First-principles data

trigonal Ga₂Fe₂Te₅ [P3̄m1]; rVV10 (remark: not the ground state); N(E) within ~0.2 eV of E_F: 1.079 states/eV per atom; near-E_F spin polarization: -65.58 %; maximum atom-resolved spin moment: 2.632 μ_B
Pt3Ni [P4/mmm], -0.8% uniaxial strain along [001]; EAM (force field); elastic strain energy: 0.269 meV atom⁻¹; stress along the uniaxial loading direction (positive for tension): -0.779 GPa
rhombohedral MoHf₃N₃ [R3m], at 1.5 GPa; PET-MAD-S 1.6 (machine-learned potential); volume: 12 Å³ per atom
tetragonal PdCaBN [P4/nmm]; GGA-PBEsol; formation energy: -1.0 eV atom⁻¹
rhombohedral CuLuO₂ [R3̄m], -0.8% uniaxial strain along [1-100]; r²SCAN; volume: 15 Å³ per atom
orthorhombic Pb₄SSe₂Te [Imma], Imma order with 62% unlike pairs; LDA (remark: doubtful: it includes the strain energy of another functional's geometry); energy difference ΔE with respect to the P2/m ordered configuration: 17.19 meV atom⁻¹
orthorhombic RbFr₃BrCl₃ [Amm2]; GGA-PBEsol; calculated energy band gap: 4.1 eV
ferroelectric orthorhombic zirconium oxide; HSE06; a-axis length: 5.269 Å; length of lattice vector b: 5.061 Å; lattice parameter c: 5.086 Å; D_calc: 6.035 g/cm³; average nearest-neighbor distance: 2.066 Å; minimum first-shell distance around O: 2.036 Å; vs expt.: a = 5.26, b = 5.068, c = 5.077 Å (diffraction, on the paper's own axes); ZrO2 (phase not stated): density 6.1 g/cm³ (ceramic, hot isostatically pressed)